Simulation summary

With DFT (PBE), we obtain for MgCdS2 (P3m1) (on the lattice of MgCdSe2) a mean nearest-neighbour (NN) spacing of 2.616 Å and a mean distance between the sulfur site and the 4 closest atoms of 2.637 Å.
With LAK, we obtain for BiScO3 (R3c) a ΔHf of -2.6 eV per atom.
With DFT (PBE), we obtain for BiCd2Cl (P-6m2, No. 187) a ρ of 5.813 g/cm3, a mean nearest-neighbour (NN) spacing of 2.925 Å, a cell length a of 5.066 Å, a unit cell dimension c of 6.031 Å and a mean distance between the bismuth site and the 4 closest atoms of 2.948 Å.
Calculations on YTe (P-6m2) (+2.25% biaxial strain in the (0001) plane) with MACE-MPA-0 (machine-learned potential) yield a mean atomic volume of 30 A^3/atom. In experiments on unstrained YTe (Fm-3m), the volume is 28.30 Å³/atom (diffraction).
Calculations on tetragonal BaTiO3 (P4mm) with DFT (PBEsol) yield a mean atomic volume of 13 A^3/atom. When it is measured, the volume is 12.86 Å³/atom (diffraction).
With DFT (PBE), we obtain for BaAl2TiO6 (R32) a ρ of 4.975 g/cm3, a mean nearest-neighbour (NN) spacing of 1.937 Å, a cell length a of 5.348 Å, a unit cell dimension c of 13.54 Å and a mean distance between the titanium site and the 3 closest atoms of 1.907 Å.
Calculations on HfGeZr2O8 (I-42m) with DFT (PBEsol) yield a ΔHf of -3.1 eV per atom.
Calculations on ordered In0.5Ga0.5Se (P-6m2, No. 187) with GW (G0W0@PBE) yield a calculated band-gap energy of 1.1 eV.
Calculations on AlTa8TiC6 (P-6m2, No. 187) with MACE-MPA-0 (machine-learned potential) yield a compression modulus of 266 GPa.
Calculations on an atomically thin sheet of SnAsSe with r²SCAN+rVV10 (remark: doubtful: it includes the strain energy of another functional's geometry) yield a ΔHf of -0.2 eV per atom.
Calculations on ordered Sn0.5Ge0.5 (I2_12_12_1, No. 24) with DFT (LDA) yield an average DOS within approximately ±0.2 eV of the Fermi level of 0.058 states/eV per atom.
With DFT (PBE), we obtain for ordered Ba0.5Sr0.5TiO3 (P4/mmm, No. 123) (shear strain of +4.5% between the [110] and [001] directions) an elastic strain energy of 9.059 meV per atom and a shear stress τ of 5.110 GPa.
With SevenNet-0 (machine-learned potential), we obtain for cubic HfSrO3 (uniaxial [110] strain of -0.8%) an elastic strain energy of 0.641 meV per atom and a uniaxial stress (tension positive) of -1.805 GPa.
With DFT (PBE), we obtain for a sheet of MoS2 an E_vac − E_CBM of 4.3 eV.
Calculations on ordered Hf0.5Ti0.5S2 (I-4m2, No. 119) with PET-OMat-S (machine-learned potential) yield a ΔHf of -1.3 eV per atom.
Calculations on ordered Ga0.75In0.25N (R-3m, No. 166) (at p = 20 GPa) with PET-OMat-S (machine-learned potential) yield a mean atomic volume of 10 A^3/atom.